First-principles data

With OFR2, we obtain for MnFe4PdNi2 (Pmmm) a density of states within about 0.2 eV of the Fermi level of 0.614 states/eV per atom, a spin polarisation near the Fermi level of -48.39 % and a largest spin moment on one atom of 3.435 μB.
Calculations on C4F4S3 (P-1) with rVV10 yield a lowest optical phonon at the zone centre (negative if imaginary) of 36.27 cm⁻¹.
Calculations on LaIrAs (I4_1md) (-4.5% [100] uniaxial strain) with PBEsol yield a volume of 21.3 Å³ per atom.
With PET-OMat-S (machine-learned potential), we obtain for Ta3VC4 (Pm-3m) (+1.6% uniaxial strain along [001]) a volume of 10.9 Å³ per atom.
With r2SCAN, we obtain for Sc3Au2Ag (P4/mmm) a bulk modulus of 106 GPa.
With DD-RSH-CAM, we obtain for C4Cl3CoO4Pb (R3) a calculated band gap of 5.79 eV.
With LDA, we obtain for Ir2TiGa (Fm-3m) a volume of 14.0 Å³ per atom.
Calculations on Cu4Rh (I4/m) with r2SCAN yield a density of 9.845 g/cm³, a mean distance to the nearest neighbour of 2.525 Å, a lattice constant a of 5.717 Å, a lattice constant c of 3.686 Å and a mean distance from the Cu site to its 12 nearest neighbours of 2.572 Å.
Calculations on PbCdSeTe (P2/m) with PBEsol yield an energy of formation of -0.38 eV per atom.
Calculations on Sr2MgH6 (P-3m1) (+2% uniaxial strain along [11-20]) with PBEsol yield a hole mass (harmonic mean over directions) of 0.451 m_e, an energy relative to the unstrained cell of 1.194 meV/atom and a uniaxial stress, positive in tension of 1.734 GPa.
With r2SCAN, we obtain for KYCoCl6 (P312) a volume of 28.7 Å³ per atom.
Calculations on CaMnO3 (Cmcm) with vdW-DF2 (remark: doubtful: it includes the strain energy of another functional's geometry) yield an energy of formation of -2.50 eV per atom. Measurements on CaMnO3 (Pnma) find a formation enthalpy of -1238 kJ/mol (powder).
Calculations on Ag2HfSSe2 (C2/m) with r2SCAN yield an onset of strong absorption (10 per μm) of 2.057 eV, a reflectance at 589 nm of 31.88 %, a refractive index at 589 nm of 3.514, an extinction coefficient at 589 nm of 0.507, a refractive index at 193 nm of 1.999 and an extinction coefficient at 193 nm of 1.537.
With r2SCAN, we obtain for Ge2SnS3 (P-3m1) a lattice constant a of 3.901 Å, a lattice constant c of 9.630 Å, a density of 4.711 g/cm³ and a mean distance to the nearest neighbour of 2.743 Å.
Calculations on CdGa4Sb4Se (Cm) with HSE06 yield a density of 5.493 g/cm³, a mean distance to the nearest neighbour of 2.617 Å, a lattice constant a of 7.514 Å, a lattice constant b of 4.336 Å, a lattice constant c of 17.94 Å and a β of the conventional cell of 98.04 °.
Calculations on Sr2MoRhO6 (R-3) with PBEsol yield a volume of 12.2 Å³ per atom.
Calculations on Sn5SiGe6 (P3m1) with HSE06 yield a density of states within about 0.4 eV of the Fermi level of 0.034 states/eV per atom.
With r2SCAN, we obtain for InSbSe2 (C2/m) a density of 5.364 g/cm³, a mean distance to the nearest neighbour of 2.674 Å, a lattice constant a of 17.45 Å, a lattice constant b of 4.074 Å, a lattice constant c of 6.878 Å and a β of the conventional cell of 92.77 °.
With r2SCAN, we obtain for Zr2HgGa (P4/mmm) a volume of 19.8 Å³ per atom.
With DD-RSH-CAM, we obtain for SrAt2 (P-3m1) a calculated smallest direct gap of 4.728 eV.
Calculations on MgSn3O4 (I4mm) with rev-vdW-DF2 yield a calculated smallest direct gap of 1.725 eV.
Calculations on Sc3P2Bi (P6_3/mmc) with r2SCAN yield a lattice constant a of 3.829 Å, a lattice constant c of 20.08 Å, a density of 5.285 g/cm³ and a mean distance to the nearest neighbour of 2.698 Å.
Calculations on AgTlSiSe4 (I-4) with r2SCAN yield a bulk modulus of 31 GPa.
Calculations on Zn2HgS2Te (I-4m2) (at a pressure of 1.5 GPa) with PBEsol yield a mean electron mass of 0.07 electron masses.